Computed values

| compound | symmetry | system | method | average volume per atom [A^3/atom] | experiment |
|---|---|---|---|---|---|
| monoclinic Mo4CrFe3Si4 | Pm, no. 6 | - | DFT (r2SCAN) | 13.1 | - |
| orthorhombic Ni4Nb2O9 | Pbcn, no. 60 | - | r²SCAN+U | 10.6 | volume = 10.57 Å³/atom (diffraction) |
| wurtzite AlP | P63mc | - | r²SCAN+rVV10 | 20.5 | - |
| monoclinic Ru3AlSb4 | P2/m, no. 10 | - | r²SCAN+rVV10 | 19.3 | - |
| orthorhombic CuGa2VN4 | Pmn2_1, no. 31 | - | DFT (r2SCAN) | 11.2 | - |
| monoclinic Ir4B | P2_1/m, no. 11 | - | DFT (r2SCAN) | 13.1 | - |
| trigonal BaSnMoO6 | P312, no. 149 | - | DFT (r2SCAN) | 15.7 | - |
| orthorhombic Sr2YPSe6 | Cmc2_1, no. 36 | - | DFT (r2SCAN) | 29.9 | - |
| monoclinic AgCuPdO2 | P2, no. 3 | - | DFT (r2SCAN) | 12.7 | - |
| orthorhombic CaHfO | Pmmn, no. 59 | - | DFT (r2SCAN) | 16.8 | - |
| monoclinic Ga7B3 | C2/m, no. 12 | - | DFT (r2SCAN) | 16.7 | - |
| tetragonal MnTiIrO6 | P4_2nm, no. 102 | - | r²SCAN+U | 10.2 | - |
| orthorhombic Mn2Fe2Ir2AlB2 | Cmmm, no. 65 | - | DFT (r2SCAN) | 11.2 | - |
| orthorhombic Ti2RuO | Cmcm, no. 63 | - | DFT (r2SCAN) | 12.4 | - |
| Hf3Te5 | P-1 | - | r²SCAN+rVV10 | 28.6 | - |
| trigonal Sn35Si32Bi10 | P3, no. 143 | non-spin-polarized | DFT (r2SCAN) | 29.6 | - |